cubic iridium triarsenide (Im-3) by HSE06+D3 -> calculated direct gap E_g^dir 1.02 eV
KCu4AsS4 (P21), on the r2SCAN structure by an optimally tuned hybrid with spin-orbit coupling -> calculated direct gap E_g^dir 2.52 eV
orthorhombic Cs2Hg3S4 (Ibam) by HSE06 -> calculated direct gap E_g^dir 2.83 eV [measured: band gap 2.81 eV (direct)]
Rb3Ta2AsS11 (Cc), on the r2SCAN+rVV10 structure by r²SCAN0 -> calculated direct gap E_g^dir 3.73 eV [measured: optical gap 2.21 eV (powder, electronic absorption spectroscopy)]
β-magnesium molybdate (C2/m) by PBE0 -> calculated direct gap E_g^dir 6.21 eV [measured: optical gap 4.97 eV (the energy at which the edge's Urbach tails converge, from 100 to 500 K, by optical absorption, on a single crystal)]
NbBr5 (P-1), on the r2SCAN+rVV10 structure by QSGW with the vertex -> calculated direct gap E_g^dir 3.34 eV
BeAlSiO4(OH) (P21/c) by optB86b-vdW -> calculated direct gap E_g^dir 5.66 eV
trigonal RbAg2SbS4 (P3_221) by HSE06 -> calculated direct gap E_g^dir 1.96 eV
sulvanite-type copper niobium sulfide by r²SCAN0 -> calculated direct gap E_g^dir 4.04 eV
rhombohedral LiBaB9O15 (R-3c), on the r2SCAN structure by evGW0 -> calculated direct gap E_g^dir 9.37 eV
PbVO3Cl (Pnma) by BLYP (remark: it relaxed far from the starting structure) -> calculated direct gap E_g^dir 2.37 eV [measured: band gap 2.25 eV (powder, diffuse reflectance)]
orthorhombic germanium(II) sulfide, on the r2SCAN+rVV10 structure by HISS -> calculated direct gap E_g^dir 1.94 eV [measured: smallest direct gap 1.6 eV (single crystal, room-temperature absorption)]
KSi2P3 (C2/c) by PBE0 -> calculated direct gap E_g^dir 2.47 eV
scacchite (manganous chloride) by optB86b-vdW -> calculated direct gap E_g^dir 2.06 eV
orthorhombic CsCu2I3 (Cmcm), on the r2SCAN+rVV10 structure by HSE06 -> calculated direct gap E_g^dir 3.24 eV
PbCuAsS3 (Pmn21) by r²SCANh -> calculated direct gap E_g^dir 1.69 eV [measured: band gap 1.33 eV (295 K)]
Sb2O3 (Fd-3m) by B3LYP -> calculated direct gap E_g^dir 5.14 eV [measured: Sb2O3 (Pccn): band gap 3.32 eV (powder, UV-Vis diffuse reflectance)]
cubic dilithium oxide (Fm-3m), on the r2SCAN structure by G0W0@r²SCAN -> calculated direct gap E_g^dir 8.73 eV
cadmium tin diphosphide chalcopyrite, on the r2SCAN+rVV10 structure by HISS -> calculated direct gap E_g^dir 1.58 eV [measured: band gap 1.2 eV]
cadmium silicon diphosphide chalcopyrite, on the r2SCAN structure by r²SCAN0 -> calculated direct gap E_g^dir 2.80 eV [measured: smallest direct gap 2.75 eV (chalcopyrite, 300 K, electroreflectance)]
zinc-blende BeSe (F-43m), on the r2SCAN structure by QSGW with the vertex -> calculated direct gap E_g^dir 6.08 eV [measured: smallest direct gap 5.5 eV (zincblende, direct gap at zone centre)]
tetragonal Ba3InS4Cl (I4/mcm), on the r2SCAN+rVV10 structure by DD-RSH-CAM with spin-orbit coupling -> calculated direct gap E_g^dir 4.71 eV
beta-lithium metagallate, on the r2SCAN structure by G0W0@r²SCAN -> calculated direct gap E_g^dir 6.16 eV [measured: band gap 5.6 eV (orthorhombic)]
tetragonal lanthanum oxytelluride (I4/mmm) by PBE0 -> calculated direct gap E_g^dir 3.73 eV